* FeCoSn2 (P6/mmm), +2.4% biaxial strain in the (0001) plane: DFT (PBE) atomic volume 18 Å^3/atom
* Zr₃Sn₃N₈ (No. 166): DFT (PBEsol) atomic volume 13 Å^3/atom
* SnWO5 (I4mm): DFT (PBE) (remark: doubtful) mh* (harmonic average over directions) 1.575 m0
* ZnHgSSe (P3m1): DFT (PBE) atomic volume 25 Å^3/atom
* HfSiC₂ (No. 8): hybrid DFT (HSE06) computed smallest direct gap 1.516 eV
* Au (Fm-3m): DFT (PBEsol) second-order elastic constant C44 42.12 GPa [observed: C44 = 42.4 GPa (fcc, single crystal, 300 K)]
* LuNi₅ (No. 191), +1% uniaxial strain along [1-100]: DFT (PBE) net spin moment 0.3 μB per atom
* GaSiGe2 (P1), P1 order with 50% unlike pairs: DFT (LDA) energy relative to the ordered P2 structure -5.931 meV/atom
* TaAs (No. 187), +3% biaxial strain in the (0001) plane: optB88-vdW DOS near EF (about ±0.2 eV) 0.181 states/eV per atom, average vF 3.574 10⁵ m/s, energy relative to the unstrained structure 22.36 meV/atom, mean in-plane normal stress in the tension-positive convention 6.406 GPa
* Cd₃ZnS₄ (No. 156), on the lattice of Cd3ZnSe4: Stillinger-Weber (force field) (remark: without LO-TO splitting) highest-frequency Γ mode without LO–TO splitting 387 cm-1
* InGaP₂ (No. 156), +0.8% biaxial strain in the (0001) plane: GFN1-xTB (tight binding) (remark: without LO-TO splitting) highest-frequency Γ mode without LO–TO splitting 336 cm-1 [observed: unstrained InGaP2 (alloy, F-43m): highest zone-centre phonon = 372 cm⁻¹ (infrared transmission)]
* TiTa3O8 (P2/m): MACE-MPA-0 (machine-learned potential) (remark: without LO-TO splitting) highest-frequency Γ mode without LO–TO splitting 633 cm-1
* CaF2-type NiSi₂: DFT (PBEsol) DOS near EF (about ±0.2 eV) 0.294 states/eV per atom, average vF 6.676 10⁵ m/s, polycrystalline shear modulus in the Voigt-Reuss-Hill approximation 52.16 GPa, E_Hill 141.0 GPa, second-order elastic constant C11 198.2 GPa, second-order elastic constant C12 138.3 GPa
* ScPb2TaO6 (Pmm2): DFT (r2SCAN) theoretical density 8.850 g/cm3, average nearest-neighbor distance 2.050 Å, lattice parameter a 4.024 Å, unit-cell edge length b 8.140 Å, cell length c 4.218 Å, average of the 5 shortest interatomic distances from the Ta site 1.968 Å
* MgCdZnO₃ (No. 8), +4.5% shear strain between [010] and [001]: PBEsol+U energy relative to the unstrained structure 4.565 meV/atom, shearing stress 2.556 GPa
* PbTiO₃ (No. 38), on the lattice of PbZrO3: DFT (PBE) lowest zone-centre optic mode frequency (negative when imaginary) -158.8 cm-1
* TaNb₃N₄ (No. 25): DFT (PBE) formation energy per atom -1.1 eV atom⁻¹
* B2 CoAl: DFT (PBE) formation energy per atom -0.6 eV atom⁻¹ [observed: formation enthalpy = -26.4 kcal/mol, or -0.572 eV/atom (298 K)]
* CdZn2S3 (P3m1), -2.4% uniaxial strain along [1-100]: DFT (PBE) average electron effective mass 0.15 m0
* CuSn2ZnO4 (P4mm), at 2 GPa: DFT (LDA) atomic volume 13 Å^3/atom
* ZrTiCo₂P₂ (No. 115): PET-OMat-S+D3(BJ) (machine-learned potential) lowest zone-centre optic mode frequency (negative when imaginary) 167.2 cm-1
* GaAlCO (No. 156), at 15 GPa: DFT (PBEsol) computed band gap Eg 0.0 eV
* kappa-phase Hf₉Mo₄Fe: DFT (PBE) net spin moment 0.0 μB per atom
* MgCdSn₂O₄ (No. 156): PET-OMat-S (machine-learned potential) (remark: without LO-TO splitting) highest-frequency Γ mode without LO–TO splitting 543 cm-1